{"compound": "SnGeSi4C4", "space_group": "Cm", "method": "r²SCAN", "V/N [Å³ per atom]": 13.1}
{"compound": "YSc2AlN4", "space_group": "Pmmm", "method": "GGA-PBEsol", "V/N [Å³ per atom]": 11.3}
{"compound": "Ti2NbWC3", "space_group": "Cm", "system": "+2.4% biaxial strain in the (001) plane", "method": "GGA-PBEsol", "V/N [Å³ per atom]": 11.8}
{"compound": "In3GaAl3Sb7", "space_group": "R3m", "method": "r²SCAN", "V/N [Å³ per atom]": 31.8}
{"compound": "NpCo2", "space_group": "Fd-3m", "method": "LDA", "remark": "doubtful", "V/N [Å³ per atom]": 12.6, "observed": "volume 14.56 Å³/atom (diffraction)"}
{"compound": "C4H10Cl2N10Zn", "space_group": "C2/c", "system": "under biaxial strain of +1.2% in the (001) plane", "method": "rVV10", "V/N [Å³ per atom]": 11.0, "observed": "unstrained C4H10Cl2N10Zn (C2/c): volume 11.06 Å³/atom (120 K, diffraction)"}
{"compound": "MgZnO2", "space_group": "P3m1", "method": "PBEsol+D3", "V/N [Å³ per atom]": 11.8}
{"compound": "CS2", "space_group": "Cmce", "system": "under biaxial strain of -0.8% in the (001) plane", "method": "r2SCAN+D3(BJ)", "V/N [Å³ per atom]": 25.5}
{"compound": "Ge3As2Sb", "space_group": "C2/m", "system": "under biaxial strain of +3% in the (001) plane", "method": "HSE06+D3", "V/N [Å³ per atom]": 26.9}
{"compound": "W5Ag3", "space_group": "Cmm2", "method": "EAM (force field)", "V/N [Å³ per atom]": 16.7}
{"compound": "CaCd5As4", "space_group": "P-3m1", "method": "PET-MAD-S 1.6 (machine-learned potential)", "V/N [Å³ per atom]": 23.7}
{"compound": "BaMgLaTaO6", "space_group": "F-43m", "method": "r²SCAN", "V/N [Å³ per atom]": 13.0}
{"compound": "Tl-2212 (Ba2CaCu2Tl2O8)", "system": "+0.8% strain applied along the [100] axis", "method": "r²SCAN", "V/N [Å³ per atom]": 14.8, "observed": "unstrained Ba2CaCu2Tl2O8 (I4/mmm): volume 14.52 Å³/atom (diffraction)"}
{"compound": "alpha-As", "method": "r2SCAN+rVV10", "V/N [Å³ per atom]": 21.8, "observed": "volume 21.33 Å³/atom (78 K, diffraction)"}
{"compound": "Y2SnTe4", "space_group": "Cm", "system": "under an applied pressure of 0.5 GPa", "method": "GGA-PBEsol", "V/N [Å³ per atom]": 32.9}
{"compound": "Nb8Re", "space_group": "I4/mmm", "system": "under an applied pressure of 4 GPa", "method": "GAM", "V/N [Å³ per atom]": 17.4}
{"compound": "Mg2ScO4", "space_group": "I4/mmm", "method": "r²SCAN", "V/N [Å³ per atom]": 12.3}
{"compound": "Hg2Zn3Se2STe2", "space_group": "P1", "system": "Cm order with 54% unlike pairs", "method": "SevenNet-l3i5 (machine-learned potential)", "V/N [Å³ per atom]": 27.8}
{"compound": "CaAu5Si2", "space_group": "Immm", "method": "r²SCAN", "V/N [Å³ per atom]": 19.0}
{"compound": "BaYFe2O5", "space_group": "P4/mmm", "method": "r²SCAN", "remark": "not the ground state", "V/N [Å³ per atom]": 12.7, "observed": "volume 12.94 Å³/atom (diffraction)"}
{"compound": "O1-NiO2", "space_group": "P-3m1", "method": "LDA", "remark": "doubtful: it relaxed to a cell whose proportions differ from the given one's by over 8%", "V/N [Å³ per atom]": 9.2}
{"compound": "Zr2TiMoN4", "space_group": "P2/m", "method": "PET-MAD-S 1.6 (machine-learned potential)", "V/N [Å³ per atom]": 10.9}
{"compound": "Ni2Ag2In5Bi", "space_group": "P3m1", "system": "under biaxial strain of +1.5% in the (0001) plane", "method": "r²SCAN", "V/N [Å³ per atom]": 21.4}
{"compound": "BaCeFe2O6", "space_group": "P4/mmm", "method": "SevenNet-l3i5 (machine-learned potential)", "V/N [Å³ per atom]": 12.5}
{"compound": "PdGe2", "space_group": "Cmce", "system": "+1.5% strain applied along the [001] axis", "method": "HSE", "V/N [Å³ per atom]": 17.4}
{"compound": "Ba2PdNiSb2", "space_group": "P-6m2", "system": "under biaxial strain of +2.4% in the (0001) plane", "method": "HISS", "remark": "doubtful", "V/N [Å³ per atom]": 30.1}
{"compound": "ZnAl2SnO6", "space_group": "R3", "system": "R3 ordering, 100% unlike pairs", "method": "GGA-PBEsol", "V/N [Å³ per atom]": 9.8}
{"compound": "Au2CdGeS4", "space_group": "Pmn2_1", "system": "under biaxial strain of -0.8% in the (100) plane", "method": "GGA-PBEsol", "V/N [Å³ per atom]": 21.9}
{"compound": "HfTiS3Se", "space_group": "Cm", "method": "PET-MAD-S 1.6+D3(BJ) (machine-learned potential)", "V/N [Å³ per atom]": 21.3}
{"compound": "Sn3Te2Se", "space_group": "R32", "method": "r²SCAN", "V/N [Å³ per atom]": 30.5}
{"compound": "BaLuCuFeO5", "space_group": "P4mm", "method": "LDA", "remark": "not the ground state", "V/N [Å³ per atom]": 11.7, "observed": "volume 12.58 Å³/atom (diffraction)"}
{"compound": "Ta8Ni3Pt", "space_group": "I4_122", "method": "r²SCAN", "V/N [Å³ per atom]": 16.0}